DFT results

According to DFT-PBEsol, PbIn$_{2}$O$_{4}$ (space group Fd-3m) (in the unit cell of CaIn$_{2}$O$_{4}$) has a bulk modulus of 170 GPa.

According to PET-OMat-S (machine-learned potential), TaMnGaC (space group P-6m2) has a bulk modulus of 159 GPa.

At the DFT-PBEsol level, Ru$_{2}$MoCrN$_{4}$ (space group P-6m2) shows a bulk modulus of 347 GPa.

According to DFT-HSE06, SrRu$_{2}$Ga$_{5}$ (space group Immm) has a bulk modulus of 75 GPa.

At the r²SCAN+rVV10 level, TiS2 (space group P63mc) shows a bulk modulus of 42 GPa. In experiments on TiS2 (P-3m1), the bulk modulus is 45.9 GPa (by x-ray diffraction under pressure).

According to DFT (LDA), MnAuNiAl (space group Pmmm) (remark: not the ground state) has a bulk modulus of 186 GPa.

At the PET-OMat-S (machine-learned potential) level, MgCd$_{4}$SSe$_{4}$ (space group R3m) shows a bulk modulus of 46 GPa.

At the PET-OMAD-S (machine-learned potential) level, RbAlPH (space group P63mc) shows a bulk modulus of 39 GPa.

At the EAM (force field) level, Mo$_{7}$Ni (space group P2/m) shows a bulk modulus of 225 GPa.

At the PET-OMat-S (machine-learned potential) level, Hf4PbC2As (space group P-6m2) shows a bulk modulus of 143 GPa.

At the SevenNet-0 (machine-learned potential) level, CoAgCu$_{5}$ (space group R3m) shows a bulk modulus of 126 GPa.

According to MACE-MPA-0 (machine-learned potential), LaMo$_{2}$Si$_{2}$C (space group P4/mmm) has a bulk modulus of 176 GPa.

According to PET-OMAD-S (machine-learned potential), BaYPd$_{4}$ (space group F-43m) has a bulk modulus of 103 GPa.

According to MEAM (force field), CrFe$_{5}$Ni (space group R3m) has a bulk modulus of 179 GPa.

According to DFT-HSE06, BaLuTe$_{2}$H (space group P4/mmm) (in the unit cell of BaLuTe$_{2}$F) (remark: doubtful: the differences between the cells may be largely numerical noise or rounding) has a bulk modulus of 37 GPa.

According to DFT-r2SCAN, CoMoIrRh (space group Pmmm) has a bulk modulus of 310 GPa.